Calculations on Ga4PAs2Sb in Pmm2 with DFT (PBEsol) yield a K0 of 68 GPa.
With MACE-MPA-0 (machine-learned potential), we obtain for YMn3Nb3Ge6 in P6mm a K0 of 130 GPa.
With MACE-MPA-0+D3(BJ) (machine-learned potential), we obtain for Ge2CO6 in C2 a K0 of 81 GPa.
With DFT (PBEsol), we obtain for rocksalt ScN in Fm-3m a K0 of 215 GPa. In experiments on it, the bulk modulus is 221 GPa (powder, synchrotron XRD in a diamond anvil cell to 53.9 GPa).
Calculations on fcc Ni with r2SCAN meta-GGA yield a K0 of 227 GPa. In experiments on it, the bulk modulus is 186 GPa (300 K).
With DFT (PBEsol), we obtain for C3Si in P-4m2 a K0 of 289 GPa.
Calculations on Ag9InSnBi in P3m1 with PET-MAD-S 1.6 (machine-learned potential) yield a K0 of 71 GPa.
With DFT (PBEsol), we obtain for Cd3S2Te in P3m1 a K0 of 52 GPa.